First-principles data

Formula & Space group & System & Functional & Remark & Result & lab value \\
\hline
BaTa$_2$O$_6$ & P4/mmm & - & DFT (PBEsol) & - & formation energy -3.07 eV/atom & - \\
K$_2$TlAsI$_6$ & R3 & - & hybrid DFT (HSE06) & - & calculated band gap 1.87 eV & - \\
TiNbRu & I4mm & - & DFT (LDA) & - & density of states within about 0.2 eV of the Fermi level 0.423 states/eV per atom; mean Fermi velocity 5.609 10⁵ m/s & - \\
LiScPt & P2$_1$/m & - & hybrid DFT (HSE06) & - & density of states within about 0.4 eV of the Fermi level 0.467 states/eV per atom; highest zone-centre vibration of the computed cell 494.7 cm⁻¹ & - \\
Na$_2$NiO$_2$ & R$\bar{3}$m & - & PBEsol+DMFT & - & calculated band gap 0.00 eV & - \\
NaCaAsO4 & I-4 & - & DFT (PBEsol) & - & volume 17.6 Å³/atom & NaCaAsO4 (Pnma): volume 14.32 Å³/atom (173 K, diffraction) \\
CuSnBi & P6$_3$mc & under an applied pressure of 2 GPa & LAK & - & density of states within about 0.2 eV of the Fermi level 0.374 states/eV per atom & - \\
BaBeSbH & P3m1 & - & PBEsol+D3(BJ) & - & calculated smallest direct gap 2.081 eV & - \\
InAuCu$_2$Sn$_8$ & I4/mmm & - & SevenNet-l3i5 (machine-learned potential) & - & bulk modulus 54 GPa & - \\
Ca$_2$PdPtN$_2$ & Pmmm & - & DFT (PBEsol) & doubtful & phonon-limited resistivity at 300 K 5.6 μΩ cm & - \\
RbAuS2O8 & P-1 & - & hybrid DFT (HSE06) & - & formation energy -1.31 eV/atom & - \\
M-YTaO$_4$ & C2/c & - & DFT (r2SCAN) & without LO-TO splitting & highest zone-center phonon frequency 820 cm-1 & highest zone-centre phonon 825 cm⁻¹ (powder, Raman at room temperature) \\